Simulation summary

crystal, symmetry, case, functional, volume [Å³/atom], observed
Sr2CoSbO6, P-1, -, r2SCAN+U, 12.4, -
h-BN-type magnesium oxide, -, -, r2SCAN meta-GGA, 11.0, "MgO (Fm-3m): volume = 9.34 Å³/atom (296 K, diffraction)"
CuBS2, I-42d, -, r2SCAN+rVV10, 13.9, -
Nb4VSn2Si, I4/mcm, -, DFT (PBE), 17.7, -
SmNi2P2, I4/mmm, -, r2SCAN meta-GGA, 14.4, -
La3Rh2Cu2Zn4, Immm, -, r2SCAN meta-GGA, 19.4, -
HoNiIn2, Cmcm, -, r2SCAN meta-GGA, 20.3, -
Zr3Nb2Ge3, P6_3/mcm, -, r2SCAN meta-GGA, 18.6, -
CoPtGa3, P3m1, -, r2SCAN meta-GGA, 14.8, -
Lu2CI2, R-3m, -, optB86b-vdW, 25.1, -
B2 RuGa, Pm-3m, -, DFT (PBE), 13.9, volume = 13.64 Å³/atom (diffraction)
LiAl3B2O8, Pmc2_1, -, r2SCAN meta-GGA, 8.1, -
Nb2MoO6(SeO3)(SeO4), C2, -, HSE06+D3, 14.0, -
CaAcNi4, P6/mmm, -, r2SCAN meta-GGA, 19.1, -
B2 HfRh, -, nonmagnetic calculation, r2SCAN+rVV10, 17.0, HfRh (Pm-3m): volume = 16.80 Å³/atom (diffraction)
Sc8Sn4O11F10, P1, -, r2SCAN+rVV10, 12.6, -
TaVO5, Pnma, -, r2SCAN+rVV10, 16.3, volume = 16.19 Å³/atom (diffraction)
CsInBr2, Cmcm, -, r2SCAN+rVV10, 38.7, -
tantalum oxide dichloride, C2/m, -, r2SCAN+rVV10, 19.9, -
Tm3Ni2In4, P-62m, -, r2SCAN meta-GGA, 21.3, -
BiCl3, Cmc21, -, HSE06+D3, 25.3, BiCl3 (Pna21): volume = 27.58 Å³/atom (diffraction)
LiCd2InTe4, I-42m, -, r2SCAN+rVV10, 33.6, -
LiPd2Pb, Fm-3m, -, r2SCAN meta-GGA, 16.6, volume = 16.26 Å³/atom (diffraction)
HgAs2O6, P-31m, -, r2SCAN+rVV10, 11.4, "volume = 11.28 Å³/atom (293 K, diffraction)"